Simulation summary

* MgHfRe₂Fe₂ (Pm, No. 6), neutral Re vacancy defect (v_Re) (site 3 of 4), 36-atom simulation cell: r²SCAN density of states within about 0.4 eV of the Fermi level 0.729 states/eV per atom, spin polarisation near the Fermi level -1.99 %, largest spin moment on one atom 2.271 μB
* TaMoCN (P-6m2, No. 187), substitutional B impurity at the C site (B_C), 25% B-doped: LDA density of states within about 0.4 eV of the Fermi level 0.535 states/eV per atom
* Nb6AlSn (Pm-3): WC density of states within about 0.4 eV of the Fermi level 1.198 states/eV per atom
* Hf₅TiN₆ (P-3m1, No. 164), substitutional C impurity at the N site (C_N) (site 2 of 3), 16.7% C-doped: r²SCAN density of states within about 0.4 eV of the Fermi level 0.290 states/eV per atom
* FeB-type TiSi (Pnma), neutral Ti interstitial, 32-atom cell: GGA-PBEsol density of states within about 0.4 eV of the Fermi level 0.515 states/eV per atom
* Ge₃Si₂C (Cm, No. 8), substitutional Bi impurity at the Ge site (Bi_Ge) (next to 1 C), site fraction 1/18: r²SCAN density of states within about 0.4 eV of the Fermi level 0.108 states/eV per atom
* SnP3 (R-3m), neutral P interstitial, 32-atom cell: LDA density of states within about 0.4 eV of the Fermi level 0.258 states/eV per atom
* AuCu₅Sn₆ (P-3m1, No. 164): r²SCAN density of states within about 0.4 eV of the Fermi level 0.325 states/eV per atom
* PdNi₃ (P4/mmm, No. 123): LDA density of states within about 0.4 eV of the Fermi level 1.633 states/eV per atom, largest spin moment on one atom 0.710 μB
* Sn₄As₃P (Pm-3m, No. 221), substitutional Al impurity at the Sn site (Al_Sn) (next to 6 As), site fraction 1/16: LDA density of states within about 0.4 eV of the Fermi level 0.340 states/eV per atom
* LiPd₂Sn (Fm-3m, No. 225), substitutional Au impurity at the Pd site (Au_Pd), site fraction 1/16: r²SCAN density of states within about 0.4 eV of the Fermi level 0.369 states/eV per atom
* Hf₃Zr₂C₅ (C2/m, No. 12), substitutional Nb impurity at the Hf site (Nb_Hf) (site 2 of 2), site fraction 1/9: LDA density of states within about 0.4 eV of the Fermi level 0.170 states/eV per atom
* Au₅Sn (R32, No. 155), substitutional Sb impurity at the Sn site (Sb_Sn), site fraction 1/4: GGA-PBE (remark: doubtful) density of states within about 0.4 eV of the Fermi level 0.248 states/eV per atom
* YRe₂SiC (Cmcm, No. 63): GGA-PBE density of states within about 0.4 eV of the Fermi level 0.508 states/eV per atom
* C14 NbCr₂: optB88-vdW density of states within about 0.4 eV of the Fermi level 1.114 states/eV per atom
* Ti₂Mo₅ (Fmmm, No. 69), substitutional Ta impurity at the Mo site (Ta_Mo) (next to 6 Mo and 2 Ti), 5% Ta-doped: GGA-PBE density of states within about 0.4 eV of the Fermi level 0.901 states/eV per atom
* FePd₂Co₃Ni₃ (P31m, No. 157): optB88-vdW density of states within about 0.4 eV of the Fermi level 1.109 states/eV per atom, spin polarisation near the Fermi level -60.44 %, largest spin moment on one atom 2.713 μB
* LaRu₂Al₂B (P4/mmm, No. 123), substitutional C impurity at the B site (C_B), 12.5% C-doped: r²SCAN density of states within about 0.4 eV of the Fermi level 0.366 states/eV per atom
* IrO2 (P42/mnm), Si substituting for Ir, 1 in 8: TPSS density of states within about 0.4 eV of the Fermi level 0.425 states/eV per atom
* EuAgAs (P6₃/mmc, No. 194): GGA-PBE density of states within about 0.4 eV of the Fermi level 0.981 states/eV per atom, spin polarisation near the Fermi level 84.86 %, largest spin moment on one atom 6.594 μB
* Ag3Cu3Sn2 (Pm), Mg substituting for Ag (site 3 of 3), 1 in 12: GGA-PBEsol density of states within about 0.4 eV of the Fermi level 0.244 states/eV per atom
* Mg4GaBi (R-3m), Al substituting for Mg (10-fold site), 1 in 16: GGA-PBEsol density of states within about 0.4 eV of the Fermi level 0.211 states/eV per atom
* TiSnS₂Se₂ (P2/m, No. 10), substitutional Sb impurity at the Sn site (Sb_Sn), site fraction 1/4: PBE+D3(BJ) density of states within about 0.4 eV of the Fermi level 0.296 states/eV per atom
* rock-salt hafnium nitride: r²SCAN density of states within about 0.4 eV of the Fermi level 0.301 states/eV per atom, shear modulus (Hill average) 165.2 GPa, Young's modulus (Hill average) 415.0 GPa, elastic constant C11 609.6 GPa, elastic constant C12 120.5 GPa, elastic constant C44 126.5 GPa; vs experiment: shear modulus = 174 GPa (rock salt), Young's modulus = 498 GPa (rock salt, orientation average from single-crystal elastic constants), C11 = 679 GPa (295 K, neutron scattering), C12 = 119 GPa (295 K, neutron scattering), C44 = 150 GPa (295 K, neutron scattering)